Simulation summary

formula & symmetry & system & method & result & measured \\
\hline
Ba9Ca17ZnO27 (barium calcium zinc oxide) & P3m1 & - & r2SCAN0 & net magnetization 0.00 Bohr magnetons per atom & - \\
Ca5Sb2Te2 & C2/m & - & DFT-r2SCAN & incompressibility 29 GPa & - \\
Rb2HgSnTe4 & I-42m & - & the study of doping limits (r2SCAN+rVV10, against HSE06's band edges) & n-type doping limit below the conduction band minimum -0.436 eV & - \\
BaNi4O8 (barium nickel oxide) & R-3m & - & r2SCAN+U+rVV10 & shear modulus μ 46 GPa; E-modulus 120 GPa & - \\
SbB3O6 & C2 & - & QSGW with the vertex & E_g (QSGW with vertex corrections) 7.27 eV; vertex-corrected QSGW direct band gap 7.84 eV & - \\
Cu9Ag intermetallic & C2/m & - & DFT-r2SCAN & formation enthalpy 0.05 eV per atom & - \\
Mn5Co6Ge (manganese cobalt germanide) & P-3m1 & (01-13) face & DFT-r2SCAN & E_surf 2.42 J m-2 & - \\
HfIn12Zn11Ag12Se36 & P1 & - & r2SCAN+rVV10 & formation enthalpy -0.58 eV per atom & - \\
orthorhombic PbSrO3 & - & ISPIN = 1 & DFT-r2SCAN & formation enthalpy -1.93 eV per atom & PbSrO3 (Pnma): formation enthalpy = -949.4 kJ/mol (powder, 298.15 K, isoperibol solution calorimetry in 6M HCl) \\
Y2O2(O2) & C2/m & compare: mixture & DFT (LDA) & V_0 (LDA) 12.25 Å^3/atom; energy of formation ΔE_f (DFT-LDA) -3.356 eV per atom & Y2O2(O2) (P21/c): volume = 17.16 Å³/atom (diffraction) \\
W3Cr5 intermetallic & Amm2 & (111) face, ISPIN = 1 & DFT-PBEsol & E_surf 3.37 J m-2 & - \\
YZr2Sn intermetallic & P4/mmm & - & DFT-r2SCAN & average energy of a set of vacancies 1.46 eV & - \\
DyIrSi (dysprosium iridium silicide) & Pnma & - & DFT-r2SCAN & volume 17.8 Å^3/atom & volume = 17.72 Å³/atom (diffraction) \\
Pd2CdAl & Fm-3m & - & DFT-r2SCAN & formation enthalpy -0.62 eV per atom & - \\
Hf3Te2 (hafnium telluride) & I4/mmm & - & vdW-DF3-opt2 & volumetric mass density 10.78 g/cm^3; ΔE vs. competing phases -12 meV/atom; total density of states (TDOS) at E_F 0.48 per eV per atom & - \\
In2V2O7 (indium vanadium oxide) & C2/m & - & DFT-r2SCAN & net magnetization 0.00 Bohr magnetons per atom & - \\